## C$_{4}$H$_{14}$F$_{2}$CoN$_{2}$O$_{6}$ (P2$_{1}$/c)
GGA-PBEsol results
Debye temperature Θ$_{D}$ from the average sound velocity: 367.2 K

## RuRhNi$_{2}$Cu$_{8}$ (I4/mmm)
GGA-PBEsol results
Debye temperature Θ$_{D}$ from the average sound velocity: 377.2 K

## MgMn2SSe2 (Imm2)
r2SCAN meta-GGA results
remark: not the ground state
Debye temperature Θ$_{D}$ from the average sound velocity: 245.8 K
hole effective mass (harmonic mean over directions): 0.450 m_0

## SrPdBr6 (R-3)
r2SCAN meta-GGA results
Debye temperature Θ$_{D}$ from the average sound velocity: 148.8 K

## Al$_{7}$P$_{6}$Sb (Cm)
PET-OMAD-S (machine-learned potential) results
Debye temperature Θ$_{D}$ from the average sound velocity: 451.6 K

## MgZn$_{3}$Se$_{3}$Te (P3m1)
GGA-PBEsol results
Debye temperature Θ$_{D}$ from the average sound velocity: 242.0 K

## MgRuAl (Amm2)
GGA-PBEsol results
Debye temperature Θ$_{D}$ from the average sound velocity: 441.2 K

## PbPtO4 (P2/m)
r2SCAN meta-GGA results
Debye temperature Θ$_{D}$ from the average sound velocity: 367.1 K

## YSn$_{3}$ (Cmcm), at a pressure of 2 GPa
r2SCAN meta-GGA results
Debye temperature Θ$_{D}$ from the average sound velocity: 267.1 K
lab value: YSn3 (Pm-3m) at ambient pressure: Debye temperature 210 K (calorimetric)

## Ba$_{3}$Ag$_{2}$Bi$_{4}$ (C2/m)
r2SCAN meta-GGA results
Debye temperature Θ$_{D}$ from the average sound velocity: 137.4 K

## LiO2Cl (Cmcm)
DFT-LDA results
remark: doubtful: it relaxed to a cell whose proportions differ from the given one's by over 8%
Debye temperature Θ$_{D}$ from the average sound velocity: 394.4 K

## CoGe$_{2}$ (cobalt digermanide) (C2/m)
GGA-PBEsol results
Debye temperature Θ$_{D}$ from the average sound velocity: 391.5 K

## Ca$_{2}$HgO$_{3}$ (Immm)
r2SCAN meta-GGA results
Debye temperature Θ$_{D}$ from the average sound velocity: 304.3 K

## BaSrPb (P4/nmm)
HSE06 hybrid DFT results
Debye temperature Θ$_{D}$ from the average sound velocity: 144.1 K

## Li$_{2}$HgGeS$_{3}$Se (Cm)
GGA-PBEsol results
Debye temperature Θ$_{D}$ from the average sound velocity: 226.7 K

## TiMo (Pmmn)
GGA-PBEsol results
Debye temperature Θ$_{D}$ from the average sound velocity: 412.3 K